Simulation summary

According to GGA-PBE, Ho2La5Mn4C9 (space group No. 12) has a volume of 16.6 Å³ per atom.
According to MACE-MPA-0 (machine-learned potential), HfGe2Si3N8 (space group No. 6) (biaxial ε_∥ = +1.6%, (100) plane) has a volume of 12.4 Å³ per atom.
At the r²SCAN level, AgIn (space group No. 12) (biaxial ε_∥ = -2.4%, (001) plane) shows a volume of 20.3 Å³ per atom.
According to PET-OMat-S (machine-learned potential), FeB-type TiSi (space group Pnma) (-1.6% uniaxial strain along [010]) has a volume of 14.9 Å³ per atom.
At the GGA-PBE level, Zr4Al2CO (space group No. 164) shows a volume of 16.9 Å³ per atom.
According to vdW-DF, fluorite-type cobalt disilicide (biaxial ε_∥ = -1%, (001) plane) has a volume of 13.4 Å³ per atom. As measured, unstrained CoSi2 (Fm-3m) has a volume of 12.87 Å³/atom (diffraction).
According to PBE+U, Ca2TmMn4O8 (space group No. 38) has a volume of 13.8 Å³ per atom.
According to RPBE, CuSn (space group Pm-3m) has a volume of 19.8 Å³ per atom. In experiments on CuSn (P63/mmc), the volume is 19.33 Å³/atom (diffraction).
According to MEAM (force field), PdNi (space group R-3m) (started as CuPt type) has a volume of 13.2 Å³ per atom.
At the GGA-PBE level, w-BN (space group P63mc) shows a volume of 6.0 Å³ per atom. When BN (F-43m) is measured, the volume is 5.91 Å³/atom (diffraction).
At the r²SCAN level, BaPbSn2O6 (space group No. 123) shows a volume of 13.9 Å³ per atom.
According to GGA-PBE, Y6TaNbO14 (space group C2/m) (-1.5% biaxial strain in the (010) plane) has a volume of 13.2 Å³ per atom.
At the SevenNet-0 (machine-learned potential) level, GaAlN2 (space group Cm) shows a volume of 11.2 Å³ per atom.
At the SevenNet-l3i5 (machine-learned potential) level, PtNiS2 (space group No. 47) (biaxial ε_∥ = -1.5%, (001) plane) shows a volume of 17.1 Å³ per atom.
According to GGA-PBE, Ga3Al2Sb5 (space group C2) has a volume of 30.1 Å³ per atom.
At the GGA-PBE level, Sr2BiTaO6 (space group No. 123) shows a volume of 15.7 Å³ per atom.
According to optB88-vdW, ordered SrHf0.5Zr0.5O3 (space group No. 25) (pressure: 12 GPa) (remark: doubtful) has a volume of 13.4 Å³ per atom.
At the SCAN level, CaCu5 (space group No. 191) shows a volume of 14.5 Å³ per atom.
At the MACE-MPA-0+D3(BJ) (machine-learned potential) level, Al2PAs (space group R3m) shows a volume of 21.4 Å³ per atom.
According to GGA-PBEsol, Y2Al3BN6 (space group Cm) has a volume of 11.6 Å³ per atom.
At the SevenNet-l3i5 (machine-learned potential) level, SrLa2Cu2O6 (space group No. 139) (uniaxial strain ε = -3% along [100]) shows a volume of 13.5 Å³ per atom.
At the GGA-PBE level, ordered FeCuIn0.5Al0.5 (space group No. 187) (pressure: 5 GPa) shows a volume of 13.5 Å³ per atom.
At the PET-OMat-S (machine-learned potential) level, DyCeFe2Si2 (space group P4mm) (-0.5% biaxial strain in the (001) plane) shows a volume of 17.7 Å³ per atom.
At the GGA-PBEsol level, 8H-zinc(II) sulfide (space group No. 186) (biaxial ε_∥ = -1%, (10-10) plane) shows a volume of 19.0 Å³ per atom. Measurements on unstrained ZnS (8-layer polytype, P63mc) find a volume of 19.71 Å³/atom (diffraction).